DFT results

At the PBE level, InGaAl2O6 (Cm) (+0.5% strain applied along the [100] axis) shows a lattice constant a of 11.51 Å, a lattice constant b of 3.152 Å, a lattice constant c of 6.808 Å, a density of 4.787 g/cm³, a mean distance to the nearest neighbour of 1.850 Å and a shortest distance from O to its first shell of neighbours of 1.748 Å.
According to PBE, MgZn3O4 (Pmm2) (+1.5% biaxial strain in the (001) plane) has a lattice constant a of 3.326 Å, a lattice constant b of 6.635 Å, a lattice constant c of 4.500 Å, a density of 4.756 g/cm³, a mean distance to the nearest neighbour of 1.999 Å and a shortest distance from O to its first shell of neighbours of 1.986 Å.
At the r²SCAN level, Ga3Al2N5 (R3m) (-0.75% biaxial strain in the (0001) plane) shows a lattice constant a of 3.124 Å, a lattice constant c of 38.68 Å, a density of 5.077 g/cm³, a mean distance to the nearest neighbour of 1.909 Å, a shortest distance from Ga to its first shell of neighbours of 1.926 Å and a longest distance from Ga to its first shell of neighbours of 1.960 Å.
According to PBEsol, PtNi3GeSi3 (Pm) (+4.5% biaxial strain in the (010) plane) has a lattice constant a of 5.504 Å, a lattice constant b of 3.196 Å, a lattice constant c of 5.989 Å, a density of 8.323 g/cm³, a mean distance to the nearest neighbour of 2.341 Å and a shortest distance from Ge to its first shell of neighbours of 2.328 Å.
According to PBE+D3(BJ), ZrTiN2I2 (Pmm2) (-0.8% uniaxial strain along [100]) has a lattice constant a of 3.596 Å, a lattice constant b of 4.018 Å, a lattice constant c of 9.143 Å, a density of 5.290 g/cm³, a mean distance to the nearest neighbour of 2.332 Å and a shortest distance from I to its first shell of neighbours of 2.821 Å.
At the PBEsol level, Ag2Cd (I4/mmm) ((001) biaxial strain, ε = -0.75%) shows a lattice constant a of 3.360 Å, a lattice constant c of 9.339 Å, a density of 10.34 g/cm³, a mean distance to the nearest neighbour of 2.831 Å, a shortest distance from Cd to its first shell of neighbours of 2.850 Å and a longest distance from Cd to its first shell of neighbours of 3.360 Å.
According to PBEsol, Co3Pd (C2/m) has a lattice constant a of 8.797 Å, a lattice constant b of 5.103 Å, a lattice constant c of 4.369 Å, a density of 10.15 g/cm³, a mean distance to the nearest neighbour of 2.440 Å and a β of the conventional cell of 109.2 °.
At the r²SCAN level, Sn3Ge3Si6N16 (P1) ((010) biaxial strain, ε = -2.25%) shows a lattice constant a of 5.841 Å, a lattice constant b of 8.201 Å, a lattice constant c of 7.962 Å, a density of 4.798 g/cm³, a mean distance to the nearest neighbour of 1.751 Å and a longest distance from Ge to its first shell of neighbours of 1.912 Å.
At the PBE level, Sn3GeSi2N8 (Pm) ((001) biaxial strain, ε = -0.75%) shows a lattice constant a of 8.271 Å, a lattice constant b of 3.183 Å, a lattice constant c of 8.400 Å, a density of 5.101 g/cm³, a mean distance to the nearest neighbour of 1.851 Å and a shortest distance from Sn to its first shell of neighbours of 1.985 Å.
According to PBEsol, Bi2RuFeO6 (R3) ((0001) biaxial strain, ε = -2%) has a lattice constant a of 5.506 Å, a lattice constant c of 13.81 Å, a density of 9.216 g/cm³, a mean distance to the nearest neighbour of 2.054 Å, a shortest distance from Fe to its first shell of neighbours of 1.954 Å and a longest distance from Fe to its first shell of neighbours of 2.103 Å.
According to PBE+D3(BJ), MgSnO2 (P4mm) (at 2 GPa) has a lattice constant a of 3.841 Å, a lattice constant c of 4.305 Å, a density of 4.575 g/cm³, a mean distance to the nearest neighbour of 2.049 Å and a mean distance from the Mg site to its 4 nearest neighbours of 1.997 Å.
At the r²SCAN level, SrInVO4 (I4mm) (at 5 GPa) shows a lattice constant a of 3.762 Å, a lattice constant c of 12.49 Å, a density of 5.965 g/cm³ and a mean distance to the nearest neighbour of 2.049 Å.
At the PBE+U level, SrCo3Ir4O12 (Im-3) shows a lattice constant a of 7.605 Å.
According to PBE+D3(BJ), TiWS3Se (P3m1) has a lattice constant a of 3.255 Å, a lattice constant c of 12.02 Å, a density of 6.127 g/cm³, a mean distance to the nearest neighbour of 2.435 Å, a shortest distance from Ti to its first shell of neighbours of 2.411 Å and a longest distance from Ti to its first shell of neighbours of 2.417 Å.
At the PBE level, LaLuO2S (P3m1) ((0001) biaxial strain, ε = +1.5%) shows a lattice constant a of 4.024 Å, a density of 5.663 g/cm³, a mean distance to the nearest neighbour of 2.249 Å, a longest distance from O to its first shell of neighbours of 2.383 Å and a strain normal to the (0001) plane of -1.914 %.
At the LDA level, ζ′-Au5Sn shows a lattice constant a of 5.054 Å, a lattice constant c of 14.34 Å, a density of 17.34 g/cm³ and a mean distance to the nearest neighbour of 2.888 Å. When Au5Sn (R32) is measured, a = 5.092, c = 14.333 Å (diffraction) and the density is 16300 kg/m³ (ζ').
According to PBEsol, MgZnSnSe4 (I-4) has a lattice constant a of 5.773 Å, a lattice constant c of 11.11 Å, a density of 4.701 g/cm³ and a mean distance to the nearest neighbour of 2.484 Å.
According to PBEsol, SiO2 (P6222) has a lattice constant a of 5.083 Å, a lattice constant c of 5.563 Å, a density of 2.404 g/cm³, a mean distance to the nearest neighbour of 1.617 Å, a shortest distance from Si to its first shell of neighbours of 1.617 Å and a longest distance from Si to its first shell of neighbours of 1.617 Å. When it is measured, a = 5.02, c = 5.48 Å (β-quartz) and the density is 2.53 g/cm³ (β-quartz, high-temperature phase).
At the rev-vdW-DF2 level, BAs (Fmm2) shows a lattice constant a of 3.393 Å, a lattice constant c of 5.859 Å, a density of 3.784 g/cm³ and a mean distance to the nearest neighbour of 1.955 Å. Experiment gives BAs (zincblende, F-43m) a density of 5.22 g/cm³ (300 K).
According to PBE, SnGe5Si2 (R3m) ((0001) biaxial strain, ε = -0.75%) has a lattice constant a of 4.062 Å, a lattice constant c of 40.40 Å, a density of 4.643 g/cm³, a mean distance to the nearest neighbour of 2.476 Å, a shortest distance from Sn to its first shell of neighbours of 2.579 Å and a longest distance from Sn to its first shell of neighbours of 2.618 Å.
According to PBEsol, CoZnSiO4 (Imma) ((100) biaxial strain, ε = +2%) has a lattice constant a of 5.542 Å, a lattice constant b of 5.875 Å, a lattice constant c of 8.583 Å, a density of 5.144 g/cm³, a mean distance to the nearest neighbour of 1.863 Å and a shortest distance from Co to its first shell of neighbours of 1.942 Å.
At the PBE level, grattarolaite (Fe3PO7) ((0001) biaxial strain, ε = +2.4%) (remark: not the ground state) shows a lattice constant a of 8.382 Å, a lattice constant c of 6.844 Å, a density of 3.714 g/cm³, a mean distance to the nearest neighbour of 1.773 Å, a shortest distance from P to its first shell of neighbours of 1.552 Å and a longest distance from P to its first shell of neighbours of 1.592 Å. Experimentally, unstrained Fe3PO7 (R3m) has a density of 4.06 g/cm³ (single crystal, 298 K, X-ray diffraction). Experimentally, unstrained Fe3PO7 (rhombohedral, non-centrosymmetric, R3m) has a = 7.998, c = 6.854 Å (single crystal, hexagonal setting, single-crystal X-ray diffraction).
According to PBEsol, zinc-blende BP (F-43m) has a lattice constant a of 4.521 Å, a density of 3.003 g/cm³ and a mean distance to the nearest neighbour of 1.958 Å. When it is measured, a = 4.538 Å (zinc blende, single crystal, 100 K, single-crystal XRD) and the density is 2.97 g/cm³ (cubic).
At the PBE+U level, Li2HgFeF7 (Imma) shows a lattice constant a of 7.202 Å, a lattice constant b of 11.01 Å and a lattice constant c of 7.074 Å.